Calculated properties

crystal  symmetry  case  measured  functional  remark  result
Ga4Al3P3Sb4  R3m  +6.75% shear strain between [0001] and [1-100]  -  r2SCAN  -  lowest Γ-point phonon frequency excluding acoustic modes (imaginary reported as negative) 30.44 1/cm
AlCuW2  Pmmm  -  -  HSE12  -  near-Fermi-level density of states (DOS, window half-width ≈ 0.2 eV) 0.362 states/eV per atom
Pb4P2IBr  P2/m  -  -  PBEsol  without LO-TO splitting  ω_max(Γ) 240 1/cm
Ca3NF3  P21/m  -  -  BLYP  doubtful: it includes the strain energy of another functional's geometry  formation enthalpy -3.0 eV atom⁻¹
BaSi2  P4332  +1.5% uniaxial strain along [001], other dimensions held  BaSi2 (Pnma): smallest direct gap 1.39 eV (film, 500 nm, 295 K, direct absorption edge from photocurrent spectrum)  evGW0@r2SCAN  doubtful  theoretical minimum direct energy gap 0.321 eV
PbB2Se3S  C2  -  -  LDA  -  formation enthalpy -0.3 eV atom⁻¹
Ti2CuGe  P4/mmm  on the lattice of Ti2CuSn  -  PBEsol  -  near-Fermi-level density of states (DOS, window half-width ≈ 0.2 eV) 1.021 states/eV per atom; Fermi velocity averaged over the Fermi surface 2.832 10⁵ m/s
c-boron monophosphide  -  -3.6% uniaxial strain along [001]  -  PET-OMAD-S (machine-learned potential)  -  energy relative to the unstrained structure 11.82 meV atom⁻¹; uniaxial stress σ (positive in tension) -8.901 GPa
CrSn2  I4/mmm  -  -  PBEsol  -  lowest Γ-point phonon frequency excluding acoustic modes (imaginary reported as negative) 137.9 1/cm
Ag3Cu5  Amm2  -  -  EAM (force field)  -  arithmetic mean of the Voigt and Reuss shear moduli 24.70 GPa; Young's modulus (Voigt–Reuss–Hill average) 69.06 GPa; VRH Poisson's ratio 0.398; longitudinal sound speed in the polycrystalline material 3.954 km s⁻¹; shear sound speed (polycrystalline) 1.627 km s⁻¹; Θ_D (elastic) 226.0 K
Zn3Au2La  P6/mmm  on the lattice of LaRh2Zn3  -  r2SCAN  -  near-Fermi-level density of states (DOS, window half-width ≈ 0.2 eV) 0.518 states/eV per atom; polarization-averaged intraband plasma energy 5.990 eV; bare in-plane plasma frequency ω_p,ab 5.311 eV; Drude plasma frequency for light polarized along c 7.156 eV; orientation-averaged ρλ product 10.38 10⁻¹⁶ Ω m²; resistivity–mean free path product in the basal plane 12.31 10⁻¹⁶ Ω m²
BiNa2KBr6  R3  -  -  LDA  -  cell volume per atom 31 Å³/atom